Calculations on Cu₉Pd₂Pt [I4/mmm] (I4/mmm order with 67% unlike pairs) with r2SCAN yield a crystal density of 10.87 g/cm³, a mean nearest-neighbour (NN) spacing of 2.600 Å, an a of 5.204 Å and a unit-cell parameter c of 22.11 Å.
Calculations on Sr2CrNbO6 [Fm-3m] (spins ferromagnetic) with PBEsol yield a max. atomic spin moment m_s of 2.592 μ_B.
Calculations on NiPS₃ [C2/m] (+1% uniaxial strain along [100]) with r2SCAN+rVV10 yield a longest Ni–neighbour distance in the first coordination sphere of 2.457 Å and a mean transverse strain ε_trans of -0.174 %.
With HSE06, we obtain for Zn2STe [R3m] a computed energy gap of 1.20 eV. In experiments on ZnS0.5Te0.5 (alloy), the band gap is 2.36 eV.
With GW (G₀W₀@r2SCAN), we obtain for Zn₄Hg₃Te₇ [R3m] a computed energy gap of 0.79 eV.
Calculations on KSbF₆ [Fm3̄m] (+1.5% uniaxial strain along [001], other dimensions held) with r2SCAN yield a conduction-band effective mass of 1.08 mₑ.
Calculations on CrWN2 [R3m] (spins parallel) with PBEsol yield a total magnetic moment per atom of 0.39 μB/atom.
With LDA, we obtain for purple plague (Al₂Au) (-1% biaxial strain in the (111) plane) a mean atomic volume of 17.5 Å³/atom. In the lab, unstrained Al2Au (Fm-3m) shows a volume of 18.00 Å³/atom (diffraction).
With rev-vdW-DF2, we obtain for HgSiS [P3m1] a ΔH_f of -0.12 eV atom⁻¹.
With PBEsol, we obtain for ZnMnF₄ [Pnc2] (remark: not the ground state) a mean atomic volume of 12.1 Å³/atom.
With r2SCAN, we obtain for Mn₂CaCs₂Te₄ [C2/m] (+2.4% biaxial strain in the (010) plane) a computed energy gap of 1.91 eV.
With PBEsol, we obtain for ZnLi₂GeS₄ [Aem2] a ΔH_f of -0.90 eV atom⁻¹.
Calculations on BaTa2S6 [C2/m] with rSCAN (remark: doubtful: it includes the strain energy of another functional's geometry) yield a ΔH_f of -1.36 eV atom⁻¹.
Calculations on Ti₂SiWC₄ [P3m1] with MACE-MPA-0 (machine-learned potential) yield a lowest ω_opt(Γ) (< 0 if imaginary) of 37.08 cm^-1.
With BEEF-vdW, we obtain for C40 MoSi₂ (+0.8% biaxial strain in the (10-10) plane) a strain energy E_s of 2.450 meV per atom and a mean in-plane stress (negative in compression) of 3.804 GPa.
Calculations on AlMn₃Zr₂ [R3̄m] (at 5 GPa) with PET-OMat-S (machine-learned potential) yield a mean atomic volume of 14.5 Å³/atom.
With PET-OMat-S (machine-learned potential), we obtain for AgPdSc₂ [Fm3̄m] a lowest ω_opt(Γ) (< 0 if imaginary) of 59.65 cm^-1.
With DD-RSH-CAM, we obtain for C₁₀H₁₄O₄Pt [P1̄] (at 3 GPa) a computed energy gap of 4.92 eV.
Calculations on NbHf₃C₂Si₂ [P3m1] with PBEsol+DMFT yield a largest persistent d-electron local moment in the paramagnet of 0.133 μ_B, a largest instantaneous d-shell magnetic moment of 1.696 μ_B and a ratio of the quasiparticle effective mass to the band mass of 1.032.
Calculations on Pb3Zn4S7 [Cm] with SG4 yield a conduction-band effective mass of 0.76 mₑ.
Calculations on GaLiCs₂F₆ [Fm3̄m] with PBEsol yield a crystal density of 4.957 g/cm³, a mean nearest-neighbour (NN) spacing of 2.185 Å, an a of 8.489 Å and a mean distance between the cesium site and the 12 closest atoms of 3.007 Å.
Calculations on HfFeIr2Co2Ga2 [P-4m2] with mBEEF (remark: doubtful: it includes the strain energy of another functional's geometry) yield a ΔH_f of -0.56 eV atom⁻¹.
With PBEsol, we obtain for Co₆BGa₂ [P6̄2m] (spins alternating (0001) planes) a total magnetic moment per atom of 0.00 μB/atom.
With PET-OMAD-S (machine-learned potential), we obtain for Cu₂Ca₂AsSb [Ama2] a compression modulus of 60 GPa.